First-principles data

Crystal & Symmetry & System & Functional & Remark & Volume [Å³ per atom] & measured \\
\hline
chalcopyrite AgGaTe2 & - & uniaxial strain ε = -1% along [110] & r2SCAN & - & 30.5 & unstrained AgGaTe2 (I-42d): volume 29.51 Å³/atom (diffraction) \\
Ti5Al & P-62m, no. 189 & - & r2SCAN & - & 16.9 & - \\
Ir3Zn4 & R-3m, no. 166 & - & PET-OMat-S (machine-learned potential) & - & 15.3 & - \\
Al7Sb5As2 & R3m, no. 160 & - & r2SCAN & - & 27.6 & - \\
ZrSnPt2Se8 & P1, no. 1 & -2% biaxial strain parallel to (001) & r2SCAN+rVV10 & - & 23.3 & - \\
Au5Al & Pmmn, no. 59 & - & PBEsol & - & 16.6 & - \\
Cr2Co3 & I4/mmm & - & PBEsol & - & 10.3 & - \\
β-quartz GeO2 & - & - & rigid-ion Morse (force field) & - & 17.1 & GeO2 (P42/mnm): volume 9.23 Å³/atom (diffraction) \\
Ga3B4N6As & R3m, no. 160 & - & PET-MAD-S 1.6 (machine-learned potential) & - & 9.3 & - \\
Co4PdSi5 & P4/m & - & HISS & doubtful & 11.0 & - \\
Sr2Pt3Sb4 & P-4m2 & - & r2SCAN & - & 25.9 & - \\
Mg2HgZn2Te5 & I-4m2, no. 119 & - & r2SCAN & - & 31.9 & - \\